{"formula": "rocksalt MgS", "xc": "PET-OMAD-S (machine-learned potential)", "Θ_D (elastic) [K]": 568.8}
{"formula": "AlIn2NAs2", "sg": "Cm", "xc": "PET-OMAD-S (machine-learned potential)", "formation energy from the elements [eV/atom]": -0.24}
{"formula": "Al2Te2BrI", "sg": "Cm", "xc": "optPBE-vdW", "volume per atom [Å³ per atom]": 36.6}
{"formula": "LaOF", "sg": "P4/nmm", "case": "on the lattice of PrOF", "xc": "HISS", "theoretical E_g^dir [eV]": 4.495}
{"formula": "Al2CuPt", "sg": "P-6m2", "xc": "PBEsol", "remark": "doubtful", "average electron speed at the Fermi level [10⁵ m/s]": 6.783}
{"formula": "Sn3GeSi2", "sg": "Imm2", "xc": "PBEsol", "incompressibility [GPa]": 57}
{"formula": "half-Heusler MgLiSb", "case": "cell parameters taken from LiMgBi", "xc": "PBEsol", "average nearest-neighbor distance [Å]": 2.922, "⟨d⟩ from the Sb site to its 8 NNs [Å]": 2.922}
{"formula": "PbBaF6", "sg": "R-3m", "case": "cell parameters taken from BaSnF6", "xc": "r2SCAN", "remark": "without LO-TO splitting", "highest optical phonon frequency at Γ [cm⁻¹]": 552}
{"formula": "Pd6YSb", "sg": "P4/mmm", "xc": "HISS", "theoretical bandgap energy [eV]": 0.00}
{"formula": "Ge3Si6C", "sg": "Cm", "xc": "MACE-MPA-0 (machine-learned potential)", "lowest zone-center optical phonon frequency (negative if imaginary) [cm⁻¹]": 97.06}
{"formula": "wolframite-type MoZnO4", "case": "(100) biaxial strain, ε = -4.5%", "experiment": "unstrained MoZnO4 (P2/c): highest zone-centre phonon = 878 cm⁻¹ (powder, FT-Raman)", "xc": "r2SCAN", "remark": "without LO-TO splitting", "highest optical phonon frequency at Γ [cm⁻¹]": 888}
{"formula": "Li6KPO6", "sg": "R-3m", "xc": "PET-OMAD-S (machine-learned potential)", "volume per atom [Å³ per atom]": 8.6}
{"formula": "LaFClI", "sg": "R3m", "xc": "r²SCAN+D3(BJ)", "lowest zone-center optical phonon frequency (negative if imaginary) [cm⁻¹]": 79.64}
{"formula": "Hg2Cd3S4Te", "sg": "Imm2", "case": "(100) biaxial strain, ε = +3%", "xc": "r2SCAN", "distance from Hg to its farthest first-shell neighbor [Å]": 2.829, "strain component in the direction normal to (100) [%]": -2.770}
{"formula": "antiperovskite Mg3NSb", "case": "(001) biaxial strain, ε = -0.8%", "xc": "r2SCAN", "volume per atom [Å³ per atom]": 16.2}
{"formula": "BaC2N2Se2", "sg": "C2/c", "xc": "PET-OMat-S (machine-learned potential)", "formation energy from the elements [eV/atom]": -0.41}
{"formula": "AlGaB3N5", "sg": "R3m", "case": "at 10 GPa", "xc": "HSE06", "volume strain ε_V [%]": -3.284}
{"formula": "InZr2Mg", "sg": "Cmmm", "xc": "r2SCAN", "lattice constant c [Å]": 4.454, "volumetric mass density [g/cm3]": 6.117, "average distance between Zr and its 12 nearest neighbours [Å]": 3.137}
{"formula": "RhAsSe", "sg": "P213", "xc": "PBEsol", "lowest zone-center optical phonon frequency (negative if imaginary) [cm⁻¹]": 122.8, "average electronic part of the relative permittivity": 21.16, "orientationally averaged refractive index in the long-wavelength limit": 4.600, "refractive index difference n_e − n_o": 0.000}
{"formula": "NbBaNO2", "sg": "P4mm", "xc": "HSE06", "cell length a [Å]": 4.024, "lattice constant c [Å]": 4.500, "volumetric mass density [g/cm3]": 6.296, "average nearest-neighbor distance [Å]": 2.089}
{"formula": "Sr3ZnO", "sg": "Pm-3m", "xc": "r²SCAN-L", "volume per atom [Å³ per atom]": 27.4}
{"formula": "chalcopyrite ZnSnP2", "sg": "I-42d", "experiment": "band gap = 1.45 eV (chalcopyrite)", "xc": "LDA", "theoretical bandgap energy [eV]": 0.65}
{"formula": "CuBa2O3", "sg": "Immm", "xc": "PBEsol", "electronic density of states near the Fermi level (within about 0.2 eV) [states/eV per atom]": 0.117, "polycrystalline shear modulus in the Voigt-Reuss-Hill approximation [GPa]": 41.34, "Hill Young's modulus E_H [GPa]": 108.1, "Poisson's ratio (Voigt–Reuss–Hill average)": 0.308, "speed of sound (longitudinal, polycrystalline) [km/s]": 4.802, "S-wave velocity of the polycrystalline material [km/s]": 2.531}
{"formula": "Zn4MgSTe4", "sg": "I-4", "xc": "PBEsol", "incompressibility [GPa]": 51}